{"formula": "Ga3SbS4(100)", "sg": "No. 139", "case": "11.0 Å film", "xc": "DFT (LDA)", "theoretical band gap [eV]": 0.00}
{"formula": "β-germanium(IV) nitride(0001)", "case": "4.7 Å film", "xc": "HSE06@PBE", "theoretical band gap [eV]": 1.25}
{"formula": "SbSe3(100)", "sg": "No. 123", "case": "5.8 Å film", "xc": "DFT-r2SCAN", "theoretical band gap [eV]": 0.00}
{"formula": "In2AlPAs2", "sg": "No. 156", "xc": "PBEsol+D3", "theoretical band gap [eV]": 0.39}
{"formula": "TaPO5", "case": "(100) film, about 10 Å thick (on the ordered crystal's own axes)", "xc": "HSE06@PBE", "theoretical band gap [eV]": 4.49}
{"formula": "α-lithium aluminum oxide", "xc": "DFT-HSE06", "theoretical band gap [eV]": 7.97}
{"formula": "MnBiInTe4", "sg": "No. 160", "case": "sheet, 2 layers", "xc": "PBE+D3(BJ)", "theoretical band gap [eV]": 0.00}
{"formula": "monoclinic HfO2", "sg": "P21/c", "case": "(010) surface, 7.7 Å film", "measured": "bulk HfO2 (monoclinic, P21/c): band gap = 5.8 eV", "xc": "DFT-PBEsol", "theoretical band gap [eV]": 2.02}
{"formula": "Na3LiCl4", "sg": "P-43m", "xc": "HSE06@PBE", "theoretical band gap [eV]": 6.27}
{"formula": "beta-silicon nitride(0001)", "case": "7.3 Å film", "measured": "bulk Si3N4 (amorphous): band gap = 5.0 eV (stoichiometric)", "xc": "PBE0@PBE", "theoretical band gap [eV]": 4.01}
{"formula": "NaBiS2 (sodium bismuth sulfide)", "sg": "No. 166", "measured": "NaBiS2 (alloy, Fm-3m): band gap = 1.4 eV (nanostructure, optical absorption)", "xc": "DFT-PBE", "theoretical band gap [eV]": 1.45}
{"formula": "Mg6Te5Se", "sg": "No. 157", "xc": "PBE0@PBE", "theoretical band gap [eV]": 3.72}